{"formula": "Ga₂AlN₃", "sg": "Imm2, orthorhombic", "case": "(001) plane strained biaxially by +2%, remaining dimensions unchanged", "xc": "r²SCAN+D4", "computed band gap [eV]": 2.7, "expt.": "Ga2AlN3 (alloy, P63mc): band gap 4.09 eV (film, photoluminescence peak)"}
{"formula": "ordered In₀.₂₅Al₀.₇₅P", "sg": "P-4m2, tetragonal", "case": "pressure: 0.5 GPa", "xc": "HSE", "computed band gap [eV]": 2.2}